First-principles data

monoclinic MgCdZn₂O₄ (Pm) by DFT-PBEsol -> calculated direct band gap 0.645 eV
NbTiO4 (P4/mmm), +1.6% uniaxial strain along [001] by MACE-MPA-0 (machine-learned potential) -> total energy per atom referenced to zero strain 3.728 meV/atom, uniaxial stress (tension positive) 7.340 GPa
hexagonal MoZrN₂ (P-6m2) by PET-OMAD-S (machine-learned potential) -> Voigt–Reuss–Hill shear modulus 118.5 GPa, VRH-averaged elastic modulus E 311.0 GPa, C11 419.5 GPa, C12 195.5 GPa, C13 208.3 GPa, C33 428.9 GPa
CrMnV2O8 (C2/m), +1% biaxial strain in the (001) plane by MACE-MPA-0 (machine-learned potential) -> volume per atom 12.8 A^3/atom
monoclinic Ge₃Si (C2/m), biaxial ε_∥ = -0.8%, (100) plane by Tersoff (force field) -> lowest optical phonon frequency at Γ (imaginary shown as negative) 162.9 cm⁻¹
CdZnSeTe (R3m), +0.8% biaxial strain in the (0001) plane by PET-MAD-S 1.6 (machine-learned potential) (remark: without LO-TO splitting) -> highest Γ-point phonon frequency 201 cm⁻¹
Ga2Al2Sb3P (P3m1) by PBE+D3(BJ) (remark: doubtful: so small a gap may close between the k-points) -> calculated band gap 0.02 eV
zincblende GaAs (F-43m), uniaxial strain ∥ [111]: +2% by MACE-MPA-0 (machine-learned potential) -> volume per atom 23.9 A^3/atom; vs expt.: unstrained GaAs (F-43m): volume = 22.59 Å³/atom (diffraction)